With BEEF-vdW, with its ensemble's spread, we obtain for C15 LaPt2 (Fd-3m) a formation energy of -1.07 eV/atom.
With rVV10, we obtain for ZrI3 (Pmmn) a formation energy of -0.92 eV/atom. In the lab, ZrI3 (phase not stated) shows a formation enthalpy of -397.48 kJ/mol (298 K).
With rev-vdW-DF2, we obtain for demicheleite-(Cl) (BiSCl) (Pnma) a formation energy of -0.77 eV/atom. As measured, it has a formation enthalpy of -208 kJ/mol, or -0.717 eV per atom (give or take 0.023, at 298 K, from decomposition pressures).
With optB86b-vdW, we obtain for TbScO3 (Pnma) a formation energy of -3.77 eV/atom.
With AM05, we obtain for stibnite diantimony trisulfide a bulk modulus B$_{0}$ of 20 GPa. As measured, it has a bulk modulus of 26.9 GPa (pressure-volume equation of state).
With RPBE, we obtain for antifluorite disodium selenide a length of lattice vector a of 6.964 angstrom. In the lab, it shows a = 6.823 Å (antifluorite).
Calculations on K$_{2}$EuSiSe$_{5}$ (P2$_{1}$/c) with r²SCAN+D4 yield a formation energy of -1.27 eV/atom.
With HSE06+D3, we obtain for CaMg2Bi2 (P-3m1) a length of lattice vector a of 4.654 angstrom and a c-axis lattice parameter of 7.501 angstrom. As measured, it has a = 4.73, c = 7.68 Å (Al2CaSi2 type, X-ray diffraction).